Calculated properties

Within WC, the calcium gold antimonide CaAuSb in F4̄3m is found to have an electronic DOS in a window of about ±0.2 eV centered on the Fermi energy of 0.085 states/eV per atom.
Within AM05, the Sc-Cd compound ScCd in Pm3̄m (at the lattice parameters of AgCd) is found to have an electronic DOS in a window of about ±0.2 eV centered on the Fermi energy of 1.100 states/eV per atom and a mean Fermi speed of 3.122 10⁵ m/s.
Si₃HfCN₃ in P4mm was studied in r2SCAN, where its electronic DOS in a window of about ±0.2 eV centered on the Fermi energy equals 0.235 states/eV per atom.
Within PBE, Tl in P6₃/mmc is found to have an electronic DOS in a window of about ±0.2 eV centered on the Fermi energy of 0.462 states/eV per atom and a mean Fermi speed of 10.53 10⁵ m/s.
the Ag-Al compound AgAl₆ in R3̄ was studied in LDA, where its electronic DOS in a window of about ±0.2 eV centered on the Fermi energy equals 0.354 states/eV per atom.
gamma-MoC (+1.5% axial strain along [112̄0] at fixed cross-section) was studied in LDA, where its electronic DOS in a window of about ±0.2 eV centered on the Fermi energy equals 0.214 states/eV per atom and its mean Fermi speed equals 5.664 10⁵ m/s.
Within PBEsol, purple plague (AuAl₂) is found to have an electronic DOS in a window of about ±0.2 eV centered on the Fermi energy of 0.303 states/eV per atom, a mean Fermi speed of 10.88 10⁵ m/s, an isotropically averaged Drude plasma energy of 7.641 eV and a direction-averaged ρλ of 10.09 10⁻¹⁶ Ω m².
hexagonal NiTe was studied in PBEsol (remark: doubtful), where its electronic DOS in a window of about ±0.2 eV centered on the Fermi energy equals 0.535 states/eV per atom and its isotropically averaged Drude plasma energy equals 5.964 eV.
the Nb-Ru-Pt-Cu compound NbRuPtCu in P4mm (at the lattice parameters of NbRuPtAl) was studied in PBE, where its electronic DOS in a window of about ±0.2 eV centered on the Fermi energy equals 0.879 states/eV per atom and its mean Fermi speed equals 3.779 10⁵ m/s.
Within PBEsol, rhombohedral Sb in R3̄m (under biaxial strain of +2% in the (0001) plane) (remark: doubtful) is found to have an electronic DOS in a window of about ±0.2 eV centered on the Fermi energy of 0.081 states/eV per atom, an isotropically averaged Drude plasma energy of 2.900 eV, an ω_p (basal plane) of 3.274 eV, an ω_p ∥ c of 1.947 eV, a ρλ figure of merit for basal-plane transport of 49.51 10⁻¹⁶ Ω m² and a c-axis resistivity–mean free path product of 100.9 10⁻¹⁶ Ω m².
δ1-MoN was studied in PBEsol, where its electronic DOS in a window of about ±0.2 eV centered on the Fermi energy equals 0.529 states/eV per atom, its mean Fermi speed equals 6.428 10⁵ m/s, its isotropically averaged Drude plasma energy equals 7.787 eV, its ω_p (basal plane) equals 7.332 eV, its ω_p ∥ c equals 8.626 eV and its direction-averaged ρλ equals 5.495 10⁻¹⁶ Ω m².
Within AM05, body-centered tetragonal In (uniaxially strained by +3% along [100]) is found to have an electronic DOS in a window of about ±0.2 eV centered on the Fermi energy of 0.442 states/eV per atom, a mean Fermi speed of 15.25 10⁵ m/s, an isotropically averaged Drude plasma energy of 10.79 eV, a direction-averaged ρλ of 6.943 10⁻¹⁶ Ω m² and a uniaxial stress (tension positive) of 0.163 GPa. Measurements on unstrained In (I4/mmm) find a plasma energy of 10.9 eV (unrestricted Drude plus two-Lorentz fit).